{"compound": "B2 GaCo", "system": "under 9 GPa pressure", "method": "HSE06", "calculated band gap [eV]": 0.0}
{"compound": "ε-InSe", "system": "under 2 GPa pressure", "measured": "InSe (P-6m2) at ambient pressure: band gap = 1.31 eV (4 K, near-band-edge photoluminescence peak)", "method": "HSEsol", "calculated band gap [eV]": 1.1}
{"compound": "ZrMoS4", "space_group": "Cm", "method": "r2SCAN+D3(BJ)-ATM", "calculated band gap [eV]": 0.0}
{"compound": "ordered In0.25Ga0.75Sb0.25As0.75", "space_group": "Amm2", "method": "HSE06", "calculated band gap [eV]": 0.6}